Simulation summary

PET-OMAD-S (machine-learned potential) predicts that C$_{3}$Hf$_{2}$Ta [Immm] (remark: without LO-TO splitting) has a maximum zone-center phonon frequency (no LO-TO splitting) of 645 1/cm.
PW91 gives Mn$_{2}$NiSi (100) [I-4m2] (5.4 Å thick) a magnetic moment of 1.4 μB per atom.
HSE06 predicts that O$_{4}$TiZr (100) [Pmma] (7.8 Å thick) has a theoretical band gap of 4.0 eV. Experimentally, bulk O4TiZr (alloy, Pbcn) has a band gap of 3.65 eV (diffuse reflectance at room temperature).
r2SCAN predicts that CdH$_{2}$SnSr (11-20) [P3m1] (9.5 Å thick) has an electron affinity χ of 3.6 eV.